When AuCsSe$_3$ (C2/c) is calculated with HISS, the calculated bandgap is 2.53 eV. When InZn$_2$Hf$_3$ (P4/mmm) is calculated with DFT (PBEsol), the V/N is 18.5 Å^3/atom. We ran HSE06 hybrid DFT on Li at the Si position (Li$_{\mathrm{Si}}$) in Si$_2$CN$_4$ (Pc) (1 of 8 replaced) (remark: doubtful: the cell isn't fully relaxed) and found that its calculated width of the largest electronic gap close to E$_F$ is 3.738 eV, its calculated energy gap between occupied and unoccupied states is 1.421 eV, its net spin magnetisation per cell is 3 Bohr magnetons and its maximum site-projected spin moment is 0.582 Bohr magnetons. We ran DFT (PBEsol) on the (101) surface of InAu$_2$Mg$_3$ (P4/mmm) (6.3 Å thick) and found that its calculated bandgap is 0.00 eV. We ran HSE06 hybrid DFT on the (101) surface of ScBaAs (P4/nmm) (4.0 Å thick) and found that its calculated bandgap is 0.00 eV. When As at the Se position (As$_{\mathrm{Se}}$) in TaLi$_3$SSe$_3$ (R3m) (1 of 12 replaced) is calculated with DFT-LDA (remark: doubtful: it includes the strain energy of another functional's geometry), the ΔE$_{sub}$ is 2.81 eV. When Ti2WSeTe5 (Cm) is calculated with r2SCAN+rVV10, the V/N is 26.1 Å^3/atom. When V$_2$NbC$_2$ (R-3m) is calculated with DFT (PBEsol), the K$_0$ is 247 GPa. We ran HSE06 hybrid DFT on a neutral native Ag interstitial (Ag$_{\mathrm{i}}$) in CuAgSrGe$_2$ (I-4m2) (relative to the pure elements, supercell of 25 atoms) (remark: doubtful: it includes the strain energy of another functional's geometry) and found that its E$_{form}$ is 1.76 eV. When a neutral O interstitial defect (O$_{\mathrm{i}}$) in Pd$_4$RuTi$_3$ (P4/mmm) (relative to the pure elements, supercell of 32 atoms) is calculated with MACE-MPA-0 (machine-learned potential) (remark: doubtful), the E$_{form}$ is -1.79 eV. We ran MS-PBEl on a neutral Mo vacancy (V$_{\mathrm{Mo}}$) (next to 2 Mo and 6 Ta) in Mo$_5$Ta$_2$ (R-3m) (28-atom supercell) and found that its DOS within ~0.4 eV of E$_F$ is 0.604 states/eV per atom. When In$_2$Te (Cmcm) is calculated with DFT-LDA, the calculated bandgap is 0.00 eV. When vanadium at the Ti position in dititanium carbide (I4$_1$/amd) (1 of 16 replaced) is calculated with r2SCAN+SOC, the DOS within ~0.4 eV of E$_F$ is 0.515 states/eV per atom. When the (100) surface of NiAg$_2$Sr$_2$O$_2$Se$_2$ (I4/mmm) (5.9 Å thick) is calculated with HISS, the ionization potential (IP) is 4.05 eV. We ran r2SCAN meta-GGA on the (10-10) surface of Ga$_2$Cu$_3$Sc (P6$_3$/mmc) (3.6 Å thick) and found that its calculated bandgap is 0.00 eV. When Te at the Ti position (Te$_{\mathrm{Ti}}$) in baddeleyite titania (1 of 16 replaced) is calculated with r2SCAN50, the calculated width of the largest electronic gap close to E$_F$ is 5.538 eV and the calculated energy gap between occupied and unoccupied states is 5.538 eV. Experiment gives undoped TiO2 (phase not stated) a band gap of 3.0 eV (298 K). When ScCoC2 (P4/nmm) is calculated with DFT (PBEsol), the DOS within ~0.4 eV of E$_F$ is 0.237 states/eV per atom. We ran v2-sregTM on ScCo4Au (F-43m) and found that its DOS within ~0.4 eV of E$_F$ is 1.069 states/eV per atom, its spin polarization ratio near the Fermi energy is -71.13 % and its maximum site-projected spin moment is 1.598 Bohr magnetons. We ran HSE06 hybrid DFT on a neutral Sc vacancy (V$_{\mathrm{Sc}}$) in Cu$_3$ScY$_2$ (P4/mmm) (24-atom supercell) and found that its DOS within ~0.4 eV of E$_F$ is 0.598 states/eV per atom. When a neutral N vacancy (V$_{\mathrm{N}}$) (site 1 of 6) in Zr$_4$Hf$_3$CN$_6$ (P1) (28-atom supercell) is calculated with r2SCAN meta-GGA, the mean radial shift ⟨Δr⟩ of the defect's first neighbours (negative if inward) is 0.036 angstrom and the maximum host-atom displacement is 0.061 angstrom. We ran MN15 on As4Te3 (C2/m) and found that its calculated bandgap is 0.86 eV. When GaRh$_6$V (P4/mmm) is calculated with BEEF-vdW, the DOS within ~0.4 eV of E$_F$ is 0.910 states/eV per atom. When CrAsSe (Pca2$_1$) is calculated with DFT (PBEsol), the calculated width of the largest electronic gap close to E$_F$ is 0.729 eV and the calculated energy gap between occupied and unoccupied states is 0.729 eV. We ran HSE06 hybrid DFT on Y at the Zn position (Y$_{\mathrm{Zn}}$) (site 2 of 3) in Zn$_3$CdO$_4$ (Pm) (1 of 12 replaced) and found that its calculated width of the largest electronic gap close to E$_F$ is 1.837 eV and its calculated energy gap between occupied and unoccupied states is 0.000 eV. Measurements on Zn3CdO4 (alloy, P63mc) find a band gap of 2.46 eV (film, near-band-edge luminescence).